| formula | symmetry | system | experiment | method | remark | theoretical bandgap energy [eV] |
|---|---|---|---|---|---|---|
| aluminum nitride | Fm-3m, #225 | biaxially strained by -0.8% in the (111) plane | unstrained AlN (hexagonal, P63mc): band gap 6.0 eV | GLLB-SC | - | 7.9 |
| Ba2PbWO6 | I4/m, #87 | - | - | HSE06@PBE | - | 3.3 |
| delta-Ni5Ga3 | - | +1% axial strain in the [100] direction | - | PBE | - | 0.0 |
| orthorhombic magnesium silicon nitride | - | +2% axial strain in the [100] direction | unstrained MgSiN2 (wurtzite-type superstructure, orthorhombic, Pna21): band gap 5.6 eV (powder, X-ray absorption and emission spectroscopy) | PBEsol | - | 3.9 |
| rocksalt cadmium sulphide | Fm-3m, #225 | - | CdS (hexagonal, P63mc): band gap 2.42 eV | PBE | - | 0.2 |
| SnGe2SiO8 | Imm2, #44 | - | - | r²SCAN+rVV10 | - | 2.6 |
| Al2SeS | P-6m2 | +4.5% biaxial strain in the (0001) plane, other dimensions held | - | HSE06@PBE | - | 1.9 |
| hafnia | P4_2/nmc, #137 | biaxially strained by +1% in the (001) plane | unstrained HfO2 (phase not stated): band gap 5.9 eV | GW (G0W0@PBE) | - | 5.9 |
| MgSb2 | I4/mmm, #139 | - | - | LAK | - | 0.0 |
| Ti2N2ClBr | Pmm2, #25 | +1.5% equibiaxial strain in (001), other strain components zero | - | MS2 | - | 0.9 |
| Ge6SSe2Te3 | C2 | +1% biaxial strain in the (001) plane, other dimensions held | - | HSE06@PBE | doubtful: the step to a band edge, which was taken from another method's bands, may not hold here | 0.6 |
| alpha-calcium fluoride | - | biaxially strained by +1.2% in the (001) plane | unstrained CaF2 (Fm-3m): band gap 12.0 eV (approximate value) | HSE06@PBE | - | 9.3 |
| ordered Hf0.25Zr0.75 | Pmmm, #47 | - | - | PBE | - | 0.0 |
| lanthanum oxyiodide | P4/nmm, #129 | - | band gap 4.82 eV (powder, diffuse reflectance) | revPBE | - | 3.3 |
| lanthanum tantalate | P-4m2, #115 | using the YTaO4 cell parameters | - | HSE06 | - | 3.2 |
| W2Mo2S7Se | Pm | -3% uniaxial strain along [010] | - | GLLB-SC | - | 1.3 |
| Na3Li3As2 | P3m1 | - | - | HSE06@PBE | - | 1.3 |
| GeSi2O6 | C222 | +3% biaxial strain in the (001) plane | - | HSE06@PBE | - | 6.4 |
| NiPdSi2 | P2_1, #4 | pressure: 8 GPa | - | r²SCAN+rVV10 | - | 0.0 |
| ordered SnS1.75Te0.25 | R3m, #160 | biaxially strained by +1% in the (0001) plane | - | HSE06 | - | 1.0 |
| zinc-blende GaSb | F-43m | - | band gap 0.7 eV (sphalerite) | mBJ+SOC | - | 0.7 |
| Cd3BiNAs2 | P-6m2, #187 | - | - | LDA | - | 0.0 |
| α-lithium iodate | - | +1% axial strain in the [0001] direction | unstrained LiIO3 (P63): band gap 4.0 eV (room-temperature experimental gap) | HSE06 | - | 4.7 |
| bismuth(III) telluride | - | freestanding sheet | - | HSE06 | - | 1.6 |
| Ti2HfCN2 | Immm, #71 | pressure: 16 GPa | - | PBE | - | 0.0 |
| BaSrHfSnO6 | Pmmm, #47 | +1.6% axial strain in the [010] direction | - | PBEsol | - | 3.3 |
| ordered Sn0.25Si0.75O2 | C2/m, #12 | - | - | HSEsol | - | 4.9 |
| BaSrTiSnO6 | F-43m, #216 | -4.5% equibiaxial strain in (001), other strain components zero | - | PBEsol | - | 3.5 |
| ordered In0.25Al0.75As | Pm, #6 | pressure: 0.5 GPa | - | HSE06@PBE | - | 1.9 |
| BaCaTi2O6 | P4/mmm | -0.5% uniaxial strain along [110] | - | B3LYP | - | 3.6 |
| Al4AsPSb2 | Pm, #6 | pressure: 3 GPa | - | HSE06@PBE | - | 1.2 |
| TiGe | F-43m, #216 | - | - | GW (G0W0@PBEsol) | - | 0.4 |